We ran PBEsol on tetragonal AlBN₂ [P-4m2] (+2% biaxial strain in the (100) plane, other dimensions held) and found that its electron effective mass m* is 0.42 m_e.
When ZrTi2N3 [Immm] (-1% biaxial strain in the (001) plane) is calculated with r2SCAN+rVV10, the mean density of states in a window of roughly ±0.2 eV centred on EF is 0.405 states/eV per atom.
When orthorhombic Fe₂CoAg [Pmmm] is calculated with PET-OMat-S (machine-learned potential), the bulk modulus B0 is 110 GPa.
When rhombohedral Mg₃Al₂O₆ [R3m] (-1.6% biaxial strain in the (0001) plane) is calculated with rigid-ion Morse (force field), the volume per atom is 10.3 Å3/atom.
We ran PBE on NiPt [P-6m2] and found that its net magnetic moment μ is 0.51 μ_B/atom. In experiments on Ni0.5Pt0.5 (alloy, Fm-3m), the saturation moment per atom is 0.22 μB (average moment per atom).
We ran LDA on TaCrN2 [P3m1] (remark: doubtful: it includes the strain energy of another functional's geometry) and found that its ΔHf is -0.85 eV/atom.
When monoclinic GeAs₂S₂Te₂ [Cm] (at 4 GPa) is calculated with PBEsol, the computed band gap is 0.00 eV.
We ran LDA on trigonal ZrPCl [P3m1] (+0.8% biaxial strain in the (0001) plane) and found that its energy difference ΔE with respect to the unstrained lattice is 1.180 meV atom⁻¹ and its average of the two in-plane principal stresses (tension taken as positive) is 1.062 GPa.
We ran SCAN on trigonal TaNbCN [P3m1] and found that its mean density of states in a window of roughly ±0.2 eV centred on EF is 0.488 states/eV per atom and its average vF is 3.947 10⁵ m/s.
We ran PBEsol on ZnTe [F-43m] (+2.25% biaxial strain in the (001) plane, other dimensions held) (remark: without LO-TO splitting) and found that its ω_max(Γ) is 167 cm⁻¹. Experiment gives unstrained ZnTe (F-43m) a highest zone-centre phonon of 176.8 cm⁻¹ (inelastic neutron scattering at room temperature).
When Cs₂AgSbBr₆ double perovskite [Fm-3m] (-2% biaxial strain in the (001) plane) is calculated with HSE06@PBE, the computed minimum direct band gap is 2.681 eV.
We ran PBE+D3(BJ) on monoclinic NbWS₄ [Cm] and found that its ΔHf is -1.07 eV/atom.
When tetragonal ZrPtGe [P4₂/mmc] is calculated with PET-MAD-S 1.6 (machine-learned potential), the volume per atom is 20.2 Å3/atom. As measured, ZrPtGe (Pnma) has a volume of 16.91 Å³/atom (295 K, diffraction).
When Sn2Ge3Pb3 [P3m1] is calculated with r2SCAN (remark: doubtful), the mean density of states in a window of roughly ±0.2 eV centred on EF is 0.185 states/eV per atom.
When tetragonal HgZnSiSe₂S₂ [P-4] (-1.5% biaxial strain in the (110) plane) is calculated with optB86b-vdW, the hole eff. mass (directional harmonic avg.) is 0.559 m_e.
We ran PBEsol on trigonal IrCuAl₂ [P3m1] (remark: without LO-TO splitting) and found that its ω_max(Γ) is 381 cm⁻¹.